When HfGe2O6 (C2/c) is calculated with DFT (r2SCAN), the shear modulus is 49 GPa and the modulus of elasticity is 125 GPa. We ran PBEsol, with the gap widened to HSE06's on CuAu-ordered GaAlAs2 (P-4m2) (carriers: both) and found that its electronic dielectric constant with a scissor shift to the HSE06 band gap is 9.5 and its ε_static (E_g widened to the HSE06 value) is 11.5. We ran hybrid DFT (HSE06) on alpha-V2O5 (Pmmn) and found that its calculated band-gap energy is 3.42 eV. Measurements on V2O5 (Pmmn) find an optical gap of 2.38 eV (orthorhombic layered (Pmmn), optical reflectance). When Os2NbGa (Fm-3m) is calculated with the bands' velocities (r²SCAN, with PBEsol's spin-orbit correction), the r²SCAN intraband plasma frequency with spin-orbit coupling correction, if any is 1.72 eV. When Ni34Zr3O40 (I4/mmm) is calculated with Boltzmann equation in r²SCAN+U, the mean relative phonon linewidth at 300 K (BTE, r2SCAN+U) is 2.07 %. When Ba2ZnAs2 (#72) is calculated with derived from AMSET without the carriers' screening of phonons (r²SCAN's bands fitted to HSE06's, with spin-orbit coupling), and from the phonons' Boltzmann equation (r²SCAN+rVV10), the peak n-type ZT at 600 K with the lattice thermal conductivity scaled from 300 K is 0.32. We ran r²SCAN+rVV10 on TiTa6Mo5 (#123) and found that its net spin moment is 0.00 μB/atom. We ran DFT (r2SCAN) on Fe4Al3Si (P4/mmm) and found that its shear modulus is 108 GPa and its modulus of elasticity is 266 GPa.